HfSe$_{3}$ (P2$_{1}$/m), Hf-site Na (Na$_\text{Hf}$), 12.5% Na doping
functional: HSE06+D3(BJ)
calculated widest gap near the Fermi level: 0.423 eV
calculated gap between filled and empty levels: 0.000 eV
experimental value: undoped HfSe3 (ZrSe3 type, P21/m): optical gap 1.02 eV (diffuse reflectance spectroscopy)

SrV2O5 (Pmmn)
functional: HSE
remark: doubtful
calculated widest gap near the Fermi level: 3.364 eV

Ba$_{4}$Bi$_{2}$S (C2/m), neutral native S interstitial (S$_\text{i}$), 28-site supercell
functional: r²SCAN
calculated widest gap near the Fermi level: 0.518 eV
calculated gap between filled and empty levels: 0.518 eV

Sn$_{6}$SiO$_{8}$ (F$\bar{4}$3m), Si-site vanadium, 1 out of 4
functional: GGA-PBEsol
calculated widest gap near the Fermi level: 1.218 eV
calculated gap between filled and empty levels: 0.000 eV

NaSr$_{2}$RuO$_{6}$ (P2$_{1}$/c), neutral Ru-site vacancy (V$_\text{Ru}$), 40-site supercell
functional: HSE
remark: doubtful
calculated widest gap near the Fermi level: 0.389 eV
calculated gap between filled and empty levels: 0.252 eV
net spin moment of the cell: 4 μB
largest spin moment on one atom: 0.827 μB

MgCd$_{5}$Se$_{4}$Te$_{2}$ (P3m1), Se-site Cl (Cl$_\text{Se}$) (site 3 of 4), 1 out of 12
functional: HSE
remark: doubtful
calculated widest gap near the Fermi level: 0.840 eV

KNaTa$_{2}$O$_{6}$ (Amm2)
functional: r²SCAN
calculated widest gap near the Fermi level: 2.761 eV
calculated gap between filled and empty levels: 2.761 eV

Cs$_{2}$RbFeF$_{6}$ (Fm$\bar{3}$m), Fe-site Mn (Mn$_\text{Fe}$), 1 out of 4
functional: HSE
remark: doubtful
calculated widest gap near the Fermi level: 3.373 eV

Lu$_{2}$Si$_{2}$O$_{7}$ (C2/m), Si-site Be (Be$_\text{Si}$), 1 out of 6
functional: GGA-PBEsol
calculated widest gap near the Fermi level: 4.236 eV
calculated gap between filled and empty levels: 0.278 eV
experimental value: undoped Lu2Si2O7 (C2/m): optical gap 7.15 eV (10 K, exciton peak in synchrotron VUV luminescence excitation)

rhombohedral RaSnF6 (R-3), neutral F vacancy (V_{F}), supercell size: 24 atoms
functional: HISS
calculated widest gap near the Fermi level: 4.405 eV
calculated gap between filled and empty levels: 2.519 eV
net spin moment of the cell: 1 μB
largest spin moment on one atom: 0.169 μB

KTe (P6$_{3}$/mmc)
functional: RS-DDH
calculated widest gap near the Fermi level: 2.048 eV
calculated gap between filled and empty levels: 2.048 eV

Zn$_{7}$Se$_{2}$Te$_{5}$ (Cm), Te-site Br (Br$_\text{Te}$) (site 5 of 5), 1 out of 15
functional: HSE
calculated widest gap near the Fermi level: 1.390 eV
calculated gap between filled and empty levels: 0.000 eV